We ran SevenNet-0 (machine-learned potential) on HfSi3C4 (P3m1) and found that its E_f is -0.21 eV atom⁻¹.

When Co2Ag3Cu (P2/m) is calculated with EAM (force field), the V/N is 14.5 A^3/atom.

We ran r²SCAN on TiHfCN (P4/mmm) (under uniaxial strain of +1.6% in the [001] direction) and found that its mean density of states in a window of roughly ±0.2 eV centred on E_F is 0.303 states/eV per atom, its mean Fermi speed is 6.562 10⁵ m/s, its strain energy E_s is 4.709 meV atom⁻¹ and its stress along the uniaxial loading direction (positive for tension) is 8.171 GPa.

We ran GGA-PBEsol on Sr2AgGaO4 (P4/mmm) and found that its hole conductivity effective mass (directional harmonic mean) is 1.261 m_0.

When MgZn5S3Se3 (Pm) is calculated with MACE-MPA-0 (machine-learned potential), the E_f is -0.84 eV atom⁻¹.

We ran r²SCAN on FeNiP2I2 (Pm) (P = 6 GPa) and found that its mean density of states in a window of roughly ±0.2 eV centred on E_F is 0.471 states/eV per atom.

When Ba2CaOsO6 (Fm-3m) (+0.75% biaxial strain in the (111) plane) is calculated with revPBE, the V/N is 15.6 A^3/atom. In experiments on unstrained Ba2CaOsO6 (Fm-3m), the volume is 14.60 Å³/atom (diffraction).

We ran GGA-PBEsol on Sc3AlN4 (P4/mmm) (under uniaxial strain of +2.4% in the [110] direction) (remark: without LO-TO splitting) and found that its highest phonon wavenumber at q = 0 (without LO–TO splitting) is 750 1/cm.